Task: estimate the r2SCAN meta-GGA result for F6 Fe2 Li1 Na1 [Pc, monoclinic].
Answer: largest altermagnetic splitting 0.01 eV, mean altermagnetic splitting 0.002 eV and lead of the best altermagnetic order over the best other 3.6 meV per magnetic atom

Q: What does r2SCAN meta-GGA give for B2 Li2 O5 Zn1 [Cmc2₁, orthorhombic]?
A: The volume is 9.4 Å³ per atom.

Task: estimate the r2SCAN meta-GGA result for calcium chromite [Fd3̄m, cubic].
Answer: largest atomic moment 2.46 μB, magnetisation 0.00 T and lead of parallel spins over the best other order -1 meV per magnetic atom
Experimentally, CaCr2O4 (Pnma) has an ordered moment of 2.88 μB (for Cr, 1.5 K, neutron powder diffraction).

Task: estimate the r2SCAN meta-GGA result for B2 H1 La2 Ni8 [Cmm2, orthorhombic].
Answer: density 8.13 g/cm³, cohesive energy 4.98 eV/atom and states at Fermi level 0.47 per eV per atom